- cubic antiperovskite Mn3CuN: r²SCAN (remark: not the ground state) cell length a 3.935 Å, D_calc 6.603 g/cm³, mean distance to the closest neighbouring atom 2.131 Å; vs observed: a = 3.906 Å (295 K)